DFT results

Q: What does vdW-DF-cx give for the (110) surface of orthorhombic PtGe2 (Pnnm) (12.7 Å film)?
A: The calculated band gap is 0.00 eV.
As measured, bulk PtGe2 (Pnnm) has a band gap of 0 eV (metallic, no gap).

Q: What does DFT-r2SCAN give for the (001) surface of ZrGeO4 (I41/a) (10.5 Å film)?
A: The electron affinity is 3.45 eV.

Q: What does DFT-PBEsol give for a two-dimensional (2D) nanosheet of GeTiO3?
A: The electron affinity is 3.98 eV.

Task: estimate the DFT-PBEsol result for As substituting for Sn in Au2In3Sn (R3m) (1 in 4).
Answer: substitution energy 0.67 eV

Q: What does HSE06@PBE give for a Cd-on-Zn substitution in ilmenite ZnSnO3 (1 in 8)?
A: The calculated widest gap near the Fermi level is 3.119 eV and the calculated gap between filled and empty levels is 3.119 eV.
As measured, undoped ZnSnO3 (R-3) has a band gap of 3.7 eV (powder, optical absorption).

Q: What does SevenNet-l3i5 (machine-learned potential) give for WHf3S5Se3 (Pm) (remark: doubtful: it includes the strain energy of another functional's geometry)?
A: The formation energy is -1.11 eV/atom.

Task: estimate the DFT-r2SCAN result for the (100) surface of tetragonal LiMgAs (P4/nmm) (11.8 Å film) (remark: doubtful: the gap is so narrow that the bands may be crossed or inverted).
Answer: calculated smallest direct gap 0.380 eV

Q: What does PET-OMAD-S (machine-learned potential) give for orthorhombic In2GaSb3 (Imm2)?
A: The bulk modulus is 45 GPa.

Q: What does DFT-PBEsol give for the (010) surface of monoclinic GeSi2N4 (P2_1/m) (4.4 Å film)?
A: The electron affinity is 5.18 eV.

Task: estimate the PET-OMat-S (machine-learned potential) result for the (110) surface of anatase TiO2 (4.0 Å film).
Answer: surface energy 1.42 J/m2
In the lab, TiO2 (anatase, I41/amd) shows a mean surface energy of 0.7 J/m².

Q: What does DFT-PBEsol give for a neutral Se vacancy (site 3 of 3) in beta-Ga2Se3 (Cc) (30-atom cell, Se-rich)?
A: The formation energy is 2.58 eV.

Q: What does SevenNet-l3i5 (machine-learned potential) give for a N-on-O substitution (next to 1 Ga) in rhombohedral ZnTlGaO4 (R3m) (1 in 16)?
A: The substitution energy is 3.71 eV.